rock-salt ScAs in Fm-3m | r2SCAN meta-GGA | ρ(300 K) 17.4 μΩ-cm; vs observed: resistivity = 219 μΩ cm (powder, 300 K, four-lead)
tetragonal ordered PtGe₀.₅Si₀.₅ in P4mm | r2SCAN meta-GGA | ρ(300 K) 11.2 μΩ-cm
NaTl-type LiAl, under uniaxial strain of -2% in the [110] direction | r2SCAN meta-GGA (remark: doubtful: the k-mesh, or the interpolation on it, may be too coarse) | ρ(300 K) 36.2 μΩ-cm; vs observed: unstrained LiAl (Fd-3m): resistivity = 27 μΩ cm (295 K)
tetragonal Ti₂TaRu₃ in P4/mmm | DFT (PBEsol) | ρ(300 K) 29.4 μΩ-cm